Calculated properties

compound & symmetry & system & experiment & method & remark & result \\
\hline
In$_{4}$NPBi$_{2}$ & P3m1 & - & - & HSE06 & - & calculated band gap 0.0 eV \\
MgCuAgI$_{4}$ & Aem2 & - & - & HSE06 & - & total energy with respect to the I$\bar{4}$-ordered phase 1.930 meV atom⁻¹ \\
Pb$_{2}$FeNbO$_{6}$ & Fm$\bar{3}$m & - & PbFe0.5Nb0.5O3 (perovskite, Cm): band gap 2.67 eV (ceramic) & HSE06 & not the ground state & calculated band gap 2.5 eV \\
B19 NbPt & - & +3% shear strain between [001] and [100] & - & mBEEF & - & density of states within about 0.2 eV of the Fermi energy 0.842 states/eV per atom; mean magnitude of the group velocity on the Fermi surface 4.004 10⁵ m/s \\